DFT results

[HSE] LaRbO2 in R-3m (remark: without LO-TO splitting): highest phonon wavenumber at q = 0 (without LO–TO splitting) = 423 cm⁻¹
[r²SCAN] calcium metagermanate (CaGeO3) in R-3c (remark: without LO-TO splitting): highest phonon wavenumber at q = 0 (without LO–TO splitting) = 819 cm⁻¹
[r²SCAN] LiNbRhIn in F-43m (remark: without LO-TO splitting): highest phonon wavenumber at q = 0 (without LO–TO splitting) = 409 cm⁻¹
[r2SCAN+rVV10] RbBr5 in P63/mmc (remark: without LO-TO splitting): highest phonon wavenumber at q = 0 (without LO–TO splitting) = 262 cm⁻¹
[r2SCAN+rVV10] aluminium antimonide (AlSb) (remark: without LO-TO splitting): highest phonon wavenumber at q = 0 (without LO–TO splitting) = 317 cm⁻¹; vs observed: highest zone-centre phonon = 319 cm⁻¹ (infrared reststrahlen reflectivity)
[r²SCAN] Li2(BH4)Br in Pna21 (remark: without LO-TO splitting): highest phonon wavenumber at q = 0 (without LO–TO splitting) = 2475 cm⁻¹
[r2SCAN+rVV10] RbF3 in R-3m (remark: without LO-TO splitting): highest phonon wavenumber at q = 0 (without LO–TO splitting) = 473 cm⁻¹
[r2SCAN+D4] YAs2O4Cl in P2/c (remark: without LO-TO splitting): highest phonon wavenumber at q = 0 (without LO–TO splitting) = 820 cm⁻¹